According to HSE, Zn4Cd3Se7 (space group R3m, rhombohedral) (biaxially strained by -1% in the (0001) plane) has a mean atomic volume of 25 Å³/atom. At the HSE level, AlGa3As3N (space group R3m, rhombohedral) shows a mean atomic volume of 20 Å³/atom. According to PET-MAD-S 1.6 (machine-learned potential), PtCsFrH2 (space group Cmcm, orthorhombic) (remark: doubtful: it relaxed to a cell whose proportions differ from the given one's by over 8%) has a mean atomic volume of 29 Å³/atom. At the r²SCAN level, Ba2GaVO6 (space group Fm-3m) shows a mean atomic volume of 12 Å³/atom. According to HISS, Ni2Ag4Ti2B (space group I4/mmm, tetragonal) has a mean atomic volume of 15 Å³/atom. At the optPBE-vdW level, PdAuCa2 (space group P4/mmm, tetragonal) shows a mean atomic volume of 23 Å³/atom. At the r²SCAN level, GeTeSe (space group P3m1, trigonal) shows a mean atomic volume of 24 Å³/atom. At the PET-MAD-S 1.6 (machine-learned potential) level, zinc-blende GeC (space group F-43m) shows a mean atomic volume of 12 Å³/atom. According to PET-MAD-S 1.6 (machine-learned potential), Ti2S (space group P-3m1, trigonal) has a mean atomic volume of 16 Å³/atom. As measured, Ti2S (Pnnm) has a volume of 14.72 Å³/atom (diffraction). At the GGA-PBEsol level, W2TaVC4 (space group R-3m) shows a mean atomic volume of 10 Å³/atom. At the GGA-PBEsol level, ordered BaS0.5Te0.5 (space group R-3m, rhombohedral) shows a mean atomic volume of 36 Å³/atom. According to MACE-MPA-0 (machine-learned potential), BiSb (space group R3m) has a mean atomic volume of 35 Å³/atom. According to PET-OMat-S (machine-learned potential), Cd4SSe3 (space group Pm) (-0.8% biaxial strain in the (001) plane) has a mean atomic volume of 29 Å³/atom. According to rVV10, TaRbSCl4 (space group C2, monoclinic) has a mean atomic volume of 27 Å³/atom. According to DFT-LDA, PtSn2Te6 (space group P-3m1, trigonal) has a mean atomic volume of 27 Å³/atom. At the SCAN+rVV10 level, MnNiSe2 (space group P-4m2) (remark: doubtful: it relaxed to a cell whose proportions differ from the given one's by over 8%) shows a mean atomic volume of 20 Å³/atom. At the r²SCAN level, AlNi3Ti2 (space group P4/mmm, tetragonal) shows a mean atomic volume of 13 Å³/atom. According to DFT-LDA, CdZnSrF6 (space group P312, trigonal) (biaxially strained by +2% in the (0001) plane) has a mean atomic volume of 15 Å³/atom. At the GGA-PBEsol level, titanite-type CaGe2O5 (space group C2/c) shows a mean atomic volume of 11 Å³/atom. As measured, CaGe2O5 (P1) has a volume of 11.28 Å³/atom (diffraction). According to MACE-MPA-0 (machine-learned potential), TiMn2Mg2 (space group I4/mmm, tetragonal) has a mean atomic volume of 17 Å³/atom. According to GGA-PBEsol, Ru2SrAs2 (space group I4/mmm, tetragonal) has a mean atomic volume of 19 Å³/atom. At the r2SCAN+D3(BJ)-ATM level, TaTlSrBaO6 (space group F-43m, cubic) shows a mean atomic volume of 15 Å³/atom. According to rVV10, TlSbS3 (space group Cmc21) has a mean atomic volume of 25 Å³/atom. At the PET-OMAD-S+D3(BJ) (machine-learned potential) level, TiCl4 (space group I-42m, tetragonal) shows a mean atomic volume of 27 Å³/atom. When TiCl4 (P21/c) is measured, the volume is 29.62 Å³/atom (150 K, diffraction). According to DFT-LDA, PdSr2 (space group Fm-3m, cubic) has a mean atomic volume of 31 Å³/atom. At the r²SCAN level, YSc3O6 (space group R-3, rhombohedral) shows a mean atomic volume of 13 Å³/atom. According to DFT-LDA, CS14 (space group R-3m) (at 6 GPa) has a mean atomic volume of 18 Å³/atom. Measurements on CS14 (R-3m) at ambient pressure find a volume of 25.30 Å³/atom (diffraction). According to HSE, TiNi (space group P21/m, monoclinic) (uniaxial strain ε = -1% along [100]) has a mean atomic volume of 13 Å³/atom. Experimentally, unstrained TiNi (P21/m) has a volume of 13.69 Å³/atom (diffraction). According to PBEsol+D3, PH2F3 (space group Cmcm, orthorhombic) (at p = 1 GPa) has a mean atomic volume of 10 Å³/atom. At the GFN1-xTB (tight binding) level, AlB3As4 (space group R3m, rhombohedral) shows a mean atomic volume of 15 Å³/atom. According to PBEsol+D3(BJ)-ATM+SOC, cubic BaSi2 (biaxially strained by +1.2% in the (001) plane) has a mean atomic volume of 24 Å³/atom. As measured, unstrained BaSi2 (P-3m1) has a volume of 25.20 Å³/atom (diffraction). At the r²SCAN level, Sb6WO12 (space group R-3, rhombohedral) (remark: doubtful: two programs disagree under PBEsol) shows a mean atomic volume of 17 Å³/atom.